DyAgGe (P-62m): calculated and measured properties

Volume
- calculated, r²SCAN: 20.47 Å³/atom
- experiment: 20.48 Å³/atom (diffraction)